| Compound | Space group | System | Method | Remark | Result | measured |
|---|---|---|---|---|---|---|
| ErPS4 | I41/amd | - | PBEsol | - | density 3.983 g/cm³; mean distance to the nearest neighbour 2.166 Å; lattice constant a 8.739 Å; lattice constant c 7.128 Å; mean distance from the S site to its first shell of neighbours 2.054 Å | - |
| sulvanite-type Cu3NbTe4 | - | - | r2SCAN | - | density 6.111 g/cm³; mean distance to the nearest neighbour 2.588 Å; lattice constant a 5.998 Å; mean distance from the Nb site to its 4 nearest neighbours 2.655 Å | a = 5.923 Å (powder) |
| Rb2PbBr2I2 | I4/mmm | - | r2SCAN | - | density 4.086 g/cm³; mean distance to the nearest neighbour 3.216 Å; lattice constant a 5.876 Å; lattice constant c 18.64 Å; mean distance from the Pb site to its 6 nearest neighbours 3.025 Å | - |
| Ti4Ag3Au5 | I4mm | I4mm order with 30% unlike pairs | r2SCAN | - | density 12.01 g/cm³; mean distance to the nearest neighbour 2.810 Å; lattice constant a 4.342 Å; lattice constant c 22.00 Å | - |
| Cu2InBi | Pmm2 | - | PBEsol | - | density 9.622 g/cm³; mean distance to the nearest neighbour 2.623 Å; lattice constant a 3.748 Å; lattice constant b 3.852 Å; lattice constant c 5.389 Å; mean distance from the Cu site to its 10 nearest neighbours 2.957 Å | - |
| Hf2NiRh | P4/mmm | - | r2SCAN | - | density 13.12 g/cm³; mean distance to the nearest neighbour 2.757 Å; lattice constant a 3.194 Å; lattice constant c 6.433 Å; mean distance from the Ni site to its 8 nearest neighbours 2.741 Å | - |
| YGaGe | P63/mmc | - | r2SCAN | - | density 6.237 g/cm³; mean distance to the nearest neighbour 2.663 Å; lattice constant a 4.187 Å; lattice constant c 8.109 Å; mean distance from the Ga site to its 3 nearest neighbours 2.418 Å | - |
| Ga4NPAs2 | P-4m2 | - | r2SCAN | - | density 5.218 g/cm³; mean distance to the nearest neighbour 2.270 Å; lattice constant a 3.780 Å; lattice constant c 10.55 Å; mean distance from the Ga site to its first shell of neighbours 2.284 Å | - |
| CdLaCuAsP | Cm | - | PBEsol | - | density 6.542 g/cm³; mean distance to the nearest neighbour 2.590 Å; lattice constant a 7.263 Å; lattice constant b 12.58 Å; β of the conventional cell 90.58 ° | - |
| Nb2FeCoNi2GaAl | Pmm2 | - | r2SCAN | - | density 8.075 g/cm³; mean distance to the nearest neighbour 2.574 Å; lattice constant a 4.210 Å; lattice constant b 4.211 Å; lattice constant c 5.970 Å; mean distance from the Nb site to its 8 nearest neighbours 2.581 Å | - |
| ordered Ti0.25Zr0.75O2 | P-4m2 | - | PBEsol | - | density 5.781 g/cm³; mean distance to the nearest neighbour 2.031 Å; lattice constant a 3.537 Å; lattice constant c 10.32 Å; mean distance from the Ti site to its 4 nearest neighbours 1.987 Å | - |
| La3ScTi5Ga6 | F222 | - | PBEsol | - | density 5.899 g/cm³; mean distance to the nearest neighbour 2.743 Å; lattice constant a 5.906 Å; lattice constant b 12.09 Å; lattice constant c 17.66 Å; mean distance from the Ti site to its 8 nearest neighbours 2.822 Å | - |
| CrPt3 | Pmmn | - | PBEsol | not the ground state | density 18.48 g/cm³; mean distance to the nearest neighbour 2.704 Å; lattice constant a 4.442 Å; lattice constant b 5.446 Å; lattice constant c 4.735 Å; mean distance from the Pt site to its 12 nearest neighbours 2.727 Å | - |
| Ba4AsI5 | Immm | - | PBEsol | - | density 4.678 g/cm³; mean distance to the nearest neighbour 3.355 Å; lattice constant a 4.986 Å; lattice constant b 9.121 Å; lattice constant c 19.65 Å; mean distance from the I site to its first shell of neighbours 3.643 Å | - |
| dicobalt nitride | Pbcn | - | r2SCAN | - | density 8.247 g/cm³; mean distance to the nearest neighbour 1.851 Å; lattice constant a 4.209 Å; lattice constant b 5.322 Å; lattice constant c 4.742 Å; mean distance from the Co site to its 3 nearest neighbours 1.878 Å | Co2N (Pnnm): density 7.66 g/cm³ (X-ray density) |
| A15 V3Pd | Pm-3n | - | r2SCAN | - | density 7.851 g/cm³; mean distance to the nearest neighbour 2.464 Å; lattice constant a 4.787 Å; mean distance from the Pd site to its 12 nearest neighbours 2.676 Å | a = 4.816 Å (Cr3Si type) |
| W3As4 | I4/mmm | - | r2SCAN | - | density 12.49 g/cm³; mean distance to the nearest neighbour 2.617 Å; lattice constant a 3.284 Å; lattice constant c 20.99 Å; mean distance from the As site to its first shell of neighbours 2.916 Å | - |
| C10H10F4N2Pt | C2/m | - | rVV10 | - | density 2.746 g/cm³; mean distance to the nearest neighbour 1.261 Å; lattice constant a 10.33 Å; lattice constant b 10.06 Å; lattice constant c 6.103 Å; β of the conventional cell 125.0 ° | - |
| AuAsF4 | Pmn21 | - | PBEsol | - | density 6.247 g/cm³; mean distance to the nearest neighbour 1.960 Å; lattice constant a 3.066 Å; lattice constant b 7.880 Å; lattice constant c 7.655 Å; mean distance from the Au site to its 9 nearest neighbours 2.899 Å | - |
| AlB4NP4 | R3m | at 20 GPa | r2SCAN | - | density 3.281 g/cm³; mean distance to the nearest neighbour 1.837 Å; shortest distance from P to its first shell of neighbours 1.853 Å; longest distance from P to its first shell of neighbours 1.902 Å; change in volume -12.16 % | - |
| HfAlNbN3 | P-3m1 | P-3m1 order with 33% unlike pairs | r2SCAN | - | density 9.124 g/cm³; mean distance to the nearest neighbour 2.129 Å; lattice constant a 3.037 Å; lattice constant c 15.51 Å | - |
| Zr2PtIr3Si4 | P-4m2 | - | r2SCAN | - | density 11.22 g/cm³; mean distance to the nearest neighbour 2.479 Å; lattice constant a 3.966 Å; lattice constant c 10.03 Å; mean distance from the Ir site to its first shell of neighbours 2.380 Å | - |
| Fe3MnPtNi7 | Pmmm | - | r2SCAN | - | density 9.832 g/cm³; mean distance to the nearest neighbour 2.477 Å; lattice constant a 3.549 Å; lattice constant b 3.625 Å; lattice constant c 10.88 Å; mean distance from the Mn site to its 12 nearest neighbours 2.637 Å | - |
| Cs3Rb2CuSbAs | R3m | - | HSE06 | - | density 4.263 g/cm³; mean distance to the nearest neighbour 3.214 Å; lattice constant a 6.272 Å; lattice constant c 28.47 Å; mean distance from the As site to its first shell of neighbours 2.321 Å | - |